Task: estimate the rVV10 result for silicon diselenide in C222₁.
Answer: atomic volume 28.7 Å^3/atom
Experimentally, SiSe2 (Ibam) has a volume of 28.28 Å³/atom (diffraction).

Task: estimate the PBEsol result for fluorite calcium fluoride (+1% uniaxial strain parallel to [111]).
Answer: atomic volume 13.3 Å^3/atom
Experimentally, unstrained CaF2 (Fm-3m) has a volume of 13.59 Å³/atom (298 K, diffraction).

Q: What does PET-MAD-S 1.6 (machine-learned potential) give for NbCu₂CoAl₂ in Pmma (+1% uniaxial strain parallel to [010])?
A: The atomic volume is 13.1 Å^3/atom.

Task: estimate the PET-OMat-S (machine-learned potential) result for Mn₄PtPdNi₂ in Cmmm (at 10 gigapascals).
Answer: atomic volume 11.6 Å^3/atom

Q: What does HSE06 give for Ag₂TlNbO₄ in I-42m?
A: The atomic volume is 17.4 Å^3/atom.

Q: What does PBEsol give for In₃NAs₂ in Imm2?
A: The atomic volume is 23.2 Å^3/atom.

Task: estimate the HSE06 result for BeCu2GeS4 in I-4.
Answer: atomic volume 17.3 Å^3/atom

Task: estimate the LDA result for Li₂ReCl₆ in P-31m (remark: not the ground state).
Answer: atomic volume 19.5 Å^3/atom

Task: estimate the GFN1-xTB (tight binding) result for Sn₃Si₂ in Imma.
Answer: atomic volume 28.4 Å^3/atom

Q: What does PBEsol give for VFe4AlSi2 in R3m (-0.8% uniaxial strain along [0001])?
A: The atomic volume is 10.7 Å^3/atom.

Q: What does PBEsol give for Fe₂NiPdTe₈ in C2/m?
A: The atomic volume is 22.4 Å^3/atom.

Q: What does PET-OMat-S (machine-learned potential) give for 6H-zinc sulphide in P6₃mc ((10-10)-plane biaxial strain: +2%)?
A: The atomic volume is 20.7 Å^3/atom.
Measurements on unstrained ZnS (8-layer polytype, P63mc) find a volume of 19.71 Å³/atom (diffraction).

Q: What does r2SCAN give for A15 V₃Co (+3% uniaxial strain parallel to [110])?
A: The atomic volume is 12.4 Å^3/atom.

Q: What does r2SCAN+D3(BJ) give for C₁₀H₆N₂O₂ in P-1?
A: The atomic volume is 10.5 Å^3/atom.
Measurements on it find a volume of 11.17 Å³/atom (293 K, diffraction).

Task: estimate the SOGGA result for Pb2ZnSnTe4 in P4/mmm (at 1.5 GPa).
Answer: atomic volume 29.0 Å^3/atom

Q: What does GAM give for InGaAl3Sb5 in Cm (+0.8% biaxial strain in the (001) plane)?
A: The atomic volume is 32.7 Å^3/atom.